Computed values

- Cu3Au-type PtNi3, Rh_Pt defect, 1 in 8: DFT (PBEsol) lattice constant a 3.596 Å, mean distance from the doped site to its 12 nearest neighbours 2.527 Å, change in volume per atom -0.358 %
- Cd5HgSe6 in P31m, Zn_Cd defect (site 2 of 2), 1 in 15: DFT (PBEsol) lattice constant a 7.438 Å, lattice constant c 7.019 Å, mean distance from the doped site to its 4 nearest neighbours 2.470 Å, change in volume per atom -1.257 %
- BaCuNiF6 in C2: DFT (PBEsol) lattice constant a 5.457 Å, lattice constant b 8.957 Å, lattice constant c 5.536 Å, density 4.588 g/cm³, mean distance to the nearest neighbour 2.015 Å, mean distance from Cu to its 6 nearest neighbours 2.055 Å
- WN in P63mc, Bi substituting for W (site 2 of 2), 1 in 16: DFT (r2SCAN) lattice constant a 5.798 Å, lattice constant c 5.825 Å, mean distance from the doped site to its 6 nearest neighbours 2.432 Å, change in volume per atom 3.867 %
- IrPd8 in I4/mmm: DFT (r2SCAN) lattice constant a 8.280 Å, lattice constant c 3.905 Å, density 12.95 g/cm³, mean distance to the nearest neighbour 2.736 Å, shortest distance between two atoms 2.728 Å
- L10 CoPt in P4/mmm, Cr substituting for Pt, 12.5% Cr: DFT (r2SCAN) lattice constant a 2.662 Å, lattice constant c 3.754 Å, mean distance from the doped site to its 12 nearest neighbours 2.642 Å, change in volume per atom -0.235 %
- AgGaSSe in I212121, Sb_Se defect, 10% Sb: DFT (r2SCAN) lattice constant a 5.764 Å, lattice constant b 6.007 Å, lattice constant c 10.77 Å, mean distance from the doped site to its 4 nearest neighbours 2.671 Å, change in volume per atom 0.946 %
- RhCo2Al4 in R-3m: DFT (r2SCAN) lattice constant a 4.070 Å, lattice constant c 19.46 Å, density 5.865 g/cm³, mean distance to the nearest neighbour 2.426 Å, shortest distance between two atoms 2.402 Å
- Co4Al13 in Pnnm: DFT (r2SCAN) lattice constant a 12.29 Å, lattice constant b 14.33 Å, lattice constant c 8.123 Å
- Ge4Sn2SeTe5 in Cm: DFT (PBEsol) (remark: doubtful: the cells may differ in a second way, such as a distortion that only some of them made, so their differences needn't come from the stated change) lattice constant a 7.322 Å, lattice constant b 4.208 Å
- HfAuCu4 in F-43m: DFT (r2SCAN) lattice constant a 6.889 Å
- In4Al3Sb7 in Cm: DFT (r2SCAN) lattice constant a 7.823 Å, lattice constant b 4.517 Å, lattice constant c 25.99 Å
- ScPt6Al in P4/mmm: DFT (r2SCAN) lattice constant a 3.944 Å, lattice constant c 7.835 Å
- Al2CO in I-42d, F_O defect, 1 in 8: DFT (r2SCAN) lattice constant a 4.429 Å, lattice constant c 9.229 Å, mean distance from the doped site to its 4 nearest neighbours 2.150 Å, change in volume per atom 1.559 %
- Cu3Al in P3m1, Ga_Al defect (site 1 of 2), 12.5% Ga: DFT (r2SCAN) (remark: doubtful: differences from other cells or methods may come from unequal k-meshes, smearings or other settings) lattice constant a 2.637 Å, lattice constant c 16.39 Å
- CaBi2TiO6 in R3: hybrid DFT (HSE06) lattice constant a 5.782 Å, lattice constant c 14.67 Å
- YSi3 in I4/mmm, Ca_Y defect (17-fold site), 1 in 8: DFT (r2SCAN) lattice constant a 7.222 Å, lattice constant c 10.89 Å, mean distance from the doped site to its 17 nearest neighbours 3.302 Å, change in volume per atom 0.567 %
- InBi in P4/nmm, Hf_In defect, 1 in 16: DFT (r2SCAN) lattice constant a 4.866 Å, lattice constant c 5.348 Å, mean distance from the doped site to its 12 nearest neighbours 3.541 Å, change in volume per atom 0.671 %
- Ir3Ga2Al in P4/mmm, In_Ga defect, 1 in 8: DFT (r2SCAN) lattice constant a 2.977 Å, lattice constant c 9.457 Å, mean distance from the doped site to its 8 nearest neighbours 2.722 Å, change in volume per atom 1.953 %
- CdHg5S2Te4 in P3m1, P substituting for Te (site 3 of 4), 1 in 12: DFT (r2SCAN) lattice constant a 4.458 Å, lattice constant c 21.95 Å, mean distance from the doped site to its 4 nearest neighbours 2.474 Å, change in volume per atom -2.361 %
- tetragonal FeSi2: DFT (PBEsol) lattice constant a 2.677 Å, lattice constant c 5.106 Å; vs expt.: a = 2.725, c = 5.202 Å (diffraction)
- TiNb11 in P2/m: DFT (r2SCAN) lattice constant a 4.660 Å, lattice constant b 6.594 Å, lattice constant c 7.380 Å, density 8.253 g/cm³, mean distance to the nearest neighbour 2.841 Å, mean distance from Ti to its 8 nearest neighbours 2.873 Å
- wurtzite SiGe in P63mc: DFT (r2SCAN) lattice constant a 3.904 Å, lattice constant c 6.453 Å, density 3.928 g/cm³, mean distance to the nearest neighbour 2.396 Å, mean distance from Ge to its 4 nearest neighbours 2.400 Å
- MnFe2Ni3 in Amm2: DFT (PBEsol) lattice constant a 3.521 Å, lattice constant b 3.432 Å, lattice constant c 10.78 Å, density 8.738 g/cm³, mean distance to the nearest neighbour 2.448 Å, shortest distance between two atoms 2.429 Å